Simulation summary

1. ZrSiCSn [P3m1]: DFT (PBEsol) ρ 5.781 g cm⁻³, avg. NN distance r_NN 2.221 Å, cell parameter a 3.243 Å, c-axis lattice parameter 23.66 Å, mean radius of the first coordination shell around the zirconium site 2.904 Å
2. SnAl2HfO6 [P4/mmm], at p = 4 GPa: HSE06@PBE calculated band gap 2.75 eV
3. GaY2H9 [P-3m1]: DFT (PBE) ρ 2.241 g cm⁻³, avg. NN distance r_NN 1.896 Å, cell parameter a 5.620 Å, c-axis lattice parameter 6.952 Å, average distance from the Y site to its 6 nearest neighbors 2.123 Å
4. ScIn2GaN4 [P3m1], at 2.5 GPa: DFT (PBE) (remark: doubtful) mean high-frequency relative permittivity 7.465, static refractive index n(0) averaged over directions 2.732
5. TaAs [I41md], -1.5% (001) biaxial strain: DFT-LDA (remark: without LO-TO splitting) maximum zone-center phonon frequency (no LO-TO splitting) 273 cm⁻¹; vs measured: unstrained TaAs (non-centrosymmetric body-centred tetragonal, I41md): highest zone-centre phonon 260.9 cm⁻¹ (single crystal, 300 K, polarized Raman scattering)
6. BaMnO3 [P63mc]: LDA+U (remark: not the ground state) net magnetization 0.60 μ_B/atom
7. ZnAl2CGe [P3m1], at p = 16 GPa: DFT (PBE) cell volume per atom 13.6 Å^3/atom
8. RbYOSe [Pmm2]: DFT (PBEsol) average electron effective mass 0.38 m_0
9. Tl4V2O7 [P-3m1], uniaxially strained by +2% along [1-100]: DFT (PBE) (remark: doubtful) average electron effective mass 1.33 m_0
10. ZnSn3O4 [P4mm]: r2SCAN+D3(BJ) average electron effective mass 0.50 m_0
11. LiW3S6 [P-3m1]: GFN1-xTB (tight binding) near-Fermi-level density of states (DOS, window half-width ≈ 0.2 eV) 0.473 states/eV per atom, shear modulus (VRH average) 42.37 GPa, Young's modulus (Voigt–Reuss–Hill average) 106.5 GPa, single-crystal elastic constant C11 173.1 GPa, single-crystal elastic constant C12 41.05 GPa, single-crystal elastic constant C13 38.77 GPa
12. K3Au3Bi2 [P-6m2]: PET-OMat-S (machine-learned potential) (remark: without LO-TO splitting) maximum zone-center phonon frequency (no LO-TO splitting) 199 cm⁻¹
13. Zr6MnTe2 [P-62m]: DFT-LDA net magnetization 0.06 μ_B/atom
14. TiN, uniaxially strained by +2% along [001]: DFT-LDA cell volume per atom 9.2 Å^3/atom; vs measured: unstrained TiN (Fm-3m): volume 9.49 Å³/atom (diffraction)
15. anatase HfO2: PBE0@PBE calculated E_g^dir 7.299 eV; vs measured: HfO2 (phase not stated): smallest direct gap 5.9 eV
16. antifluorite K2S: GW (G0W0@PBE) calculated band gap 4.08 eV